Re2MoAs7 (I4/mmm, tetragonal) was studied in r²SCAN+rVV10, where its volume equals 16.9 Å³ per atom.
Within r²SCAN, RhBi2 (P21/c) is found to have a volume of 24.8 Å³ per atom. As measured, RhBi2 (P21/c) has a volume of 24.14 Å³/atom (diffraction).
Within r²SCAN, Ca7Mn16ZnAs16 (Cm) is found to have a volume of 21.5 Å³ per atom.
Within r²SCAN, Y3Rb2BO4N2 (R-3m, rhombohedral) is found to have a volume of 16.1 Å³ per atom.
copper(II) metasilicate (CuSiO3) (Pmma, orthorhombic) was studied in r²SCAN+rVV10, where its volume equals 11.2 Å³ per atom. As measured, CuSiO3 (R-3) has a volume of 15.50 Å³/atom (diffraction).
Within HSE06, boron nitride (BN) (R3m, rhombohedral) is found to have a volume of 5.8 Å³ per atom. Experiment gives BN (F-43m) a volume of 5.91 Å³/atom (diffraction).
ReSbSiO8 (C222_1, orthorhombic) was studied in r²SCAN+rVV10, where its volume equals 16.1 Å³ per atom.
lanthanum monosilicate (La2SiO5) (P2_1/c, monoclinic) was studied in r²SCAN, where its volume equals 14.7 Å³ per atom.
Within r²SCAN+U, Co2Mg7O9 (I4/mmm, tetragonal) is found to have a volume of 9.4 Å³ per atom.
Co15Ge4Si26 (C2/m, monoclinic) was studied in r²SCAN, where its volume equals 12.8 Å³ per atom.
Within r²SCAN, beta-VTeO4 (P2_1/c, monoclinic) is found to have a volume of 13.5 Å³ per atom. Experimentally, it has a volume of 12.78 Å³/atom (diffraction).
Mg4Cd3Se2S5 (I-4m2) was studied in r²SCAN, where its volume equals 24.6 Å³ per atom.
Mo3GaTe3 (P6_3/m, hexagonal) was studied in r²SCAN+rVV10, where its volume equals 24.1 Å³ per atom.
CsPa3O2N4 (C2/m) was studied in r²SCAN+rVV10, where its volume equals 17.8 Å³ per atom.
Within r²SCAN, Zr4Co7Sn4 (R3m) is found to have a volume of 16.1 Å³ per atom.
Within r²SCAN+rVV10, Sn3Ce4 (I-43d, cubic) is found to have a volume of 32.1 Å³ per atom.
monoclinic CoSb2 (P21/c) was studied in r²SCAN, where its volume equals 20.1 Å³ per atom.
AlKSi4Te10 (I-4, tetragonal) was studied in r²SCAN, where its volume equals 44.9 Å³ per atom.
Within HSEsol, Cu16CdBe7SnSi7Te32 (Cm) is found to have a volume of 25.1 Å³ per atom.
Within r²SCAN, AgCu4Ba (Cmmm, orthorhombic) is found to have a volume of 17.8 Å³ per atom.
V9Te8 (Pm, monoclinic) was studied in r²SCAN, where its volume equals 23.2 Å³ per atom.
Ir3Tc (Pm-3m, cubic) was studied in r²SCAN, where its volume equals 14.1 Å³ per atom.
Within r²SCAN+rVV10, Ta2BaSe4 (Pbcm, orthorhombic) is found to have a volume of 24.7 Å³ per atom.
Within r²SCAN, Ta2BSb (Cmcm, orthorhombic) is found to have a volume of 15.9 Å³ per atom.